When Sc3Ag3ReSe8 [R-3m, No. 166] is calculated with PET-OMat-S (machine-learned potential), the arithmetic mean of the Voigt and Reuss shear moduli is 8.27 GPa, the Young's modulus E in the Hill approximation is 23.51 GPa, the second-order elastic constant C11 is 81.42 GPa, the second-order elastic constant C12 is 28.31 GPa, the second-order elastic constant C13 is 38.75 GPa and the second-order elastic constant C33 is 70.77 GPa.

We ran DFT-r2SCAN on LaFeSe3 [Pnma] (spins alternating (010) planes) and found that its average volume per atom is 24 Å^3/atom.

When Ca2FeMoO6 [I4/m, No. 87] (cell parameters taken from Sr2FeMoO6) is calculated with DFT-PBEsol, the magnetic moment per atom is 0.4 μ_B/atom. As measured, unstrained Ca2FeMoO6 (monoclinic double perovskite, P21/c) has a saturation moment per atom of 0.37 μB (ceramic, SQUID magnetometry).

When Mg4SSe3 [Amm2] (+1.2% biaxial strain in the (001) plane) is calculated with mTASK (remark: doubtful), the electron effective mass m* is 0.37 mₑ.

We ran DFT-r2SCAN on Cs2BaF4 [I4/mmm, No. 139] (cell parameters taken from Cs2SrF4) and found that its mean nearest-neighbour distance is 2.522 Å and its average distance from the Ba site to its 6 nearest neighbors is 2.429 Å.

When Cd2Zn2S3Te [R3m, No. 160] is calculated with DFT (LDA), the calculated bandgap energy is 0.0 eV.

When SrMg2Pd [Cmcm, No. 63] is calculated with DFT (LDA) (remark: doubtful: it includes the strain energy of another functional's geometry), the E_form is -0.4 eV per atom.

When USn3 [P4/mmm, No. 123] (biaxially strained by +4.5% in the (110) plane) is calculated with PBEsol+SOC, the magnetic moment per atom is 0.0 μ_B/atom.

We ran DFT-r2SCAN on Na3CrH6 [C2/m] (-1% biaxial strain in the (001) plane) and found that its magnetic moment per atom is 0.3 μ_B/atom.

We ran SevenNet-l3i5 (machine-learned potential) on Ba3ScAlO6 [I4mm, No. 107] and found that its energy difference ΔE with respect to the Cmcm ordered configuration is 43.04 meV atom⁻¹.

When CoPtNi6Si8 [Pm, No. 6] is calculated with DFT-PBEsol, the average volume per atom is 12 Å^3/atom.

When FeTe (ferrous telluride) [I4/m, No. 87] is calculated with DFT-r2SCAN, the average volume per atom is 22 Å^3/atom. When FeTe (P63/mmc) is measured, the volume is 17.67 Å³/atom (diffraction).